[HSE06] layered LiNbO2: volume = 9 Å³ per atom [measured: volume = 9.66 Å³/atom (diffraction)]
[LDA] OPtSc3 (space group Pm-3m): density of states within about 0.2 eV of the Fermi level = 1.101 states/eV per atom, shear modulus (Hill average) = 50.90 GPa, Young's modulus (Hill average) = 137.2 GPa, elastic constant C11 = 231.0 GPa, elastic constant C12 = 109.5 GPa, elastic constant C44 = 45.23 GPa
[r2SCAN0] Al6As5Sb (space group Cm): theoretical band gap = 1.4 eV
[HSE06] AgInMg2Se4 (space group I-42m): volume = 27 Å³ per atom
[LDA] MnInAl2 (space group I4/mmm): net moment = 0.5 μB per atom
[HSE06] Br2CaHg (space group R-3m): theoretical smallest direct gap = 4.233 eV, hole mass (harmonic mean over directions) = 1.294 m_e, elastic constant C11 = 18.93 GPa, elastic constant C12 = 4.00 GPa, elastic constant C13 = 0.30 GPa, elastic constant C33 = 1.71 GPa
[r2SCAN] W2Ti (space group Cmmm), on the lattice of W2Mo: resistivity at 300 K = 16 μΩ cm
[PET-OMat-S (machine-learned potential)] MnPbSr2Te4 (space group P2/m), keeping the Sr2CaPbTe4 lattice (remark: without LO-TO splitting): top optical phonon = 128 cm⁻¹
[vdW-DF3-opt2] Ag2Cl6InNa (space group R3): volume = 24 Å³ per atom
[HSE06] Ca4Cu (space group Pm-3m): energy of formation = 0.0 eV per atom
[r2SCAN+SOC] CsCl-type CoSi (space group Pm-3m): net moment = 0.5 μB per atom
[PET-OMAD-S (machine-learned potential)] zinc-blende MgO (remark: without LO-TO splitting): top optical phonon = 496 cm⁻¹ [measured: MgO (rocksalt, Fm-3m): highest zone-centre phonon = 396 cm⁻¹ (single crystal, 300 K, infrared spectroscopic ellipsometry)]
[PBEsol] Ta3CN2 (space group Cm): resistivity at 300 K = 21 μΩ cm
[PBEsol] CaCu5-type Pt5Sr, +1.2% (10-10) biaxial strain: lowest optical phonon at the zone centre (negative if imaginary) = 59.35 cm⁻¹
[r2SCAN] rock-salt HfN (space group Fm-3m), +2% (111) biaxial strain: volume = 12 Å³ per atom [measured: unstrained HfN (Fm-3m): volume = 11.53 Å³/atom (diffraction)]
[PBEsol] CdSSeZn (space group P-4m2), keeping the MgZnSSe lattice: theoretical band gap = 1.1 eV [measured: Cd0.5Zn0.5S0.5Se0.5 (wurtzite, P63mc): band gap = 2.43 eV (film, 300 K, optical transmission)]
[LDA] Mg5O6V (space group C2/m): mean electron mass = 0.36 electron masses
[PBEsol] AuCaCuSr (space group Amm2): Poisson's ratio (Hill average) = 0.299, longitudinal speed of sound in a polycrystal = 3.282 km/s, transverse speed of sound in a polycrystal = 1.758 km/s, elastic Debye temperature = 197.9 K
[HSE06] stannite-type Cu2HgSnTe4: energy of formation = -0.3 eV per atom
[HISS+SOC] LaPPd5 (space group P4/mmm): theoretical band gap = 0.0 eV
[MACE-MPA-0 (machine-learned potential)] Mo3Nb5 (space group P4/mmm): elastic constant C44 = 22.05 GPa, Poisson's ratio (Hill average) = 0.399, longitudinal speed of sound in a polycrystal = 5.545 km/s, transverse speed of sound in a polycrystal = 2.276 km/s, elastic Debye temperature = 297.4 K
[PBEsol] CaNi2InZn2 (space group P-3m1): elastic constant C33 = 72.88 GPa, elastic constant C44 = 35.83 GPa, Poisson's ratio (Hill average) = 0.281, longitudinal speed of sound in a polycrystal = 4.319 km/s, transverse speed of sound in a polycrystal = 2.383 km/s, elastic Debye temperature = 307.5 K
[MS-B86bl] AlGa2InSb4 (space group Amm2), -1% (100) biaxial strain: theoretical band gap = 0.2 eV
[PET-OMat-S (machine-learned potential)] AlRh3Y2 (space group R-3m): shear modulus (Hill average) = 49.98 GPa, Young's modulus (Hill average) = 132.0 GPa, elastic constant C11 = 210.6 GPa, elastic constant C12 = 58.35 GPa, elastic constant C13 = 83.16 GPa, elastic constant C33 = 239.0 GPa